DFT results

Calculations on Tc (space group No. 225) with LDA (VWN) yield a density of electronic states g(E) within roughly 0.2 eV on either side of the Fermi level of 1.126 states/eV per atom and a mean magnitude of the group velocity on the Fermi surface of 6.724 10⁵ m/s.

With optB88-vdW, we obtain for Bi-IV (under biaxial strain of +0.5% in the (001) plane) a density of electronic states g(E) within roughly 0.2 eV on either side of the Fermi level of 0.531 states/eV per atom.

Calculations on HfGeO4 (space group No. 119) (fixed HfSiO4 cell) with WC yield a theoretical direct band gap of 3.927 eV.

With MACE-MPA-0 (machine-learned potential), we obtain for Fe3GaO6 (space group R3) (+0.5% biaxial strain in the (0001) plane) a mean atomic volume of 11 Å^3/atom.

Calculations on Co (space group Fm-3m) with GGA-PBE yield a density of electronic states g(E) within roughly 0.2 eV on either side of the Fermi level of 1.179 states/eV per atom, a mean magnitude of the group velocity on the Fermi surface of 3.720 10⁵ m/s, a DOS spin polarization near EF of -73.59 %, an arithmetic mean of the Voigt and Reuss shear moduli of 102.5 GPa, a VRH-averaged elastic modulus E of 265.2 GPa and an elastic stiffness c11 of 293.9 GPa. As measured, it has a Young's modulus of 199.7 GPa (β (fcc), 298 K) and a C11 of 225 GPa (298 K). As measured, Co (P63/mmc) has a shear modulus of 75 GPa.

Calculations on Y2ScAlN4 (space group P2/m) with r²SCAN yield a theoretical band gap Eg of 0.7 eV.

With PET-OMat-S (machine-learned potential), we obtain for HfTi3Nb2N6 (space group No. 123) (remark: without LO-TO splitting) a highest phonon wavenumber at q = 0 (without LO–TO splitting) of 618 cm-1.

With GGA-PBEsol, we obtain for MnPdCo2Ni4 (space group No. 25) a density of electronic states g(E) within roughly 0.2 eV on either side of the Fermi level of 1.517 states/eV per atom, a DOS spin polarization near EF of -22.93 % and a largest local magnetic moment (spin contribution) of 2.627 μB.

Calculations on InGaO3 II (under 1.5 GPa) with PET-OMat-S (machine-learned potential) yield a mean atomic volume of 12 Å^3/atom. Experimentally, InGaO3 (P63/mmc) at ambient pressure has a volume of 11.42 Å³/atom (diffraction).

Calculations on ZrS2 (space group No. 141) with r²SCAN (remark: doubtful: it includes the strain energy of another functional's geometry) yield a ΔE relative to P42/nmc of -127.6 meV per atom.

With DFT-LDA, we obtain for Mn6GaPdN2 (space group Fm-3m) a density of electronic states g(E) within roughly 0.2 eV on either side of the Fermi level of 1.103 states/eV per atom, a DOS spin polarization near EF of 1.65 % and a largest local magnetic moment (spin contribution) of 0.275 μB.

With GW (G0W0 from PBE), we obtain for K3ClI2 (space group No. 164) a theoretical band gap Eg of 6.0 eV.